DFT results

- Ca6SbP5 [P31m]: HSE06 lattice parameter along the a axis 7.802 Å, lattice constant c 5.827 Å, density 2.795 g cm⁻³, average distance from each atom to its closest neighbor 2.666 Å
- Co$_{3}$FeMnNi$_{2}$Pt [No. 10], biaxial ε$_{∥}$ = +1.2%, (001) plane: PBEsol lattice parameter along the a axis 5.125 Å, unit-cell parameter b 3.570 Å, lattice constant c 5.046 Å, density 10.79 g cm⁻³, average distance from each atom to its closest neighbor 2.467 Å, smallest first-neighbour distance of iron 2.519 Å
- ordered Hg$_{0.25}$Cd$_{0.75}$S$_{0.875}$Se$_{0.125}$ [No. 156]: r2SCAN lattice parameter along the a axis 4.201 Å, lattice constant c 27.33 Å, density 5.483 g cm⁻³, average distance from each atom to its closest neighbor 2.561 Å
- ordered Si$_{0.75}$Ge$_{0.25}$C [No. 38]: HSE06 lattice parameter along the a axis 3.107 Å, unit-cell parameter b 7.501 Å, lattice constant c 7.632 Å, density 3.827 g cm⁻³, average distance from each atom to its closest neighbor 1.876 Å, smallest first-neighbour distance of carbon 1.865 Å
- AsGa$_{4}$NP$_{2}$ [No. 8], ε_[001] = +3%, uniaxial: r2SCAN lattice parameter along the a axis 12.24 Å, unit-cell parameter b 3.703 Å, lattice constant c 6.661 Å, density 4.803 g cm⁻³, average distance from each atom to its closest neighbor 2.189 Å, smallest first-neighbour distance of nitrogen 1.981 Å
- intermetallic VMnFeGa [No. 215]: r2SCAN (remark: doubtful: the run may have ended in a false, metastable or unconverged electronic or spin state) lattice parameter along the a axis 5.978 Å
- chromium aluminum fluoride (CrAlF$_{6}$) [No. 225]: HSE06 lattice parameter along the a axis 7.406 Å, density 3.155 g cm⁻³, average distance from each atom to its closest neighbor 1.814 Å
- HfSe$_{2}$Te$_{2}$V [No. 156], 1.5 GPa: r²SCAN+rVV10 lattice parameter along the a axis 3.700 Å, lattice constant c 12.55 Å, density 7.173 g cm⁻³, average distance from each atom to its closest neighbor 2.646 Å, V-site bond length averaged over the 6 nearest neighbours 2.632 Å
- intermetallic Ti$_{2}$CuAl$_{2}$ [No. 160], ε_[0001] = +2%, uniaxial: r2SCAN lattice parameter along the a axis 2.863 Å, lattice constant c 33.61 Å, density 4.453 g cm⁻³, average distance from each atom to its closest neighbor 2.728 Å, smallest first-neighbour distance of aluminum 2.603 Å, maximum first-shell Al–neighbour separation r$_{max}$ 2.882 Å
- tantalum palladium sulfide (Ta$_{2}$PdS$_{6}$) [No. 12], biaxial ε$_{∥}$ = +3%, (100) plane: r²SCAN+D3(BJ) lattice parameter along the a axis 11.93 Å, unit-cell parameter b 3.375 Å, lattice constant c 10.26 Å, density 6.021 g cm⁻³, average distance from each atom to its closest neighbor 2.407 Å, smallest first-neighbour distance of sulfur 2.330 Å; vs observed: Ta2PdS6 (C2/m): a = 11.787, b = 3.272, c = 9.971 Å (diffraction, on the paper's own axes)
- niobium telluride (Nb$_{5}$Te$_{4}$) [No. 87], ε_[001] = +1%, uniaxial: r2SCAN lattice parameter along the a axis 10.34 Å, lattice constant c 3.743 Å, density 8.087 g cm⁻³, average distance from each atom to its closest neighbor 2.812 Å, smallest first-neighbour distance of niobium 2.796 Å, maximum first-shell Nb–neighbour separation r$_{max}$ 3.011 Å; vs observed: unstrained Nb5Te4 (Ti5Te4 type, I4/m): a = 10.231, c = 3.719 Å
- tungsten tantalum telluride (WTa$_{3}$Te$_{8}$) [No. 187], 2 GPa: r²SCAN+rVV10 lattice parameter along the a axis 3.618 Å, lattice constant c 27.34 Å, density 9.361 g cm⁻³, average distance from each atom to its closest neighbor 2.767 Å, smallest first-neighbour distance of tungsten 2.735 Å, maximum first-shell W–neighbour separation r$_{max}$ 2.735 Å
- intermetallic Zr$_{2}$CrAg [No. 123]: r2SCAN lattice parameter along the a axis 3.223 Å, lattice constant c 7.146 Å, density 7.657 g cm⁻³, average distance from each atom to its closest neighbor 2.828 Å
- C$_{10}$H$_{6}$O$_{6}$ [No. 15], 6 GPa: r²SCAN+D3(BJ) lattice parameter along the a axis 11.97 Å, unit-cell parameter b 6.294 Å, lattice constant c 9.526 Å, density 2.090 g cm⁻³, average distance from each atom to its closest neighbor 1.171 Å, maximum first-shell O–neighbour separation r$_{max}$ 1.365 Å; vs observed: C10H6O6 (C2/c): a = 13.226, b = 6.747, c = 10.358 Å (296 K, X-ray diffraction, on the paper's own axes)
- ordered Ru$_{2}$Si$_{0.5}$Ge$_{0.5}$ [No. 31]: r2SCAN lattice parameter along the a axis 4.053 Å, unit-cell parameter b 5.321 Å, lattice constant c 7.460 Å, density 10.42 g cm⁻³, average distance from each atom to its closest neighbor 2.471 Å
- HfZrTi2Si8 [Pm], -1.6% biaxial strain in the (100) plane: r2SCAN lattice parameter along the a axis 7.286 Å, unit-cell parameter b 3.551 Å, lattice constant c 7.206 Å, density 5.421 g cm⁻³, average distance from each atom to its closest neighbor 2.510 Å, smallest first-neighbour distance of zirconium 2.673 Å